Computed values

ZnInAsTe [R3m] by r2SCAN+rVV10 → ΔH<sub>f</sub> -0.44 eV atom⁻¹
ZnYAsO [P4/nmm] by HSE06 → net magnetization 0.00 Bohr magnetons per atom
SnTi<sub>4</sub>MnO<sub>12</sub> [Cmmm] by r2SCAN+U → calculated E<sub>gap</sub> 1.36 eV
KLaS<sub>2</sub> (potassium lanthanum sulfide) [R-3m] by HSE06 → calculated direct band gap 3.79 eV, bandgap calculated with spin–orbit coupling (SOC) 3.44 eV [measured: KLaS2 (R-3m): band gap = 3.82 eV (doped, band edge in photoluminescence excitation)]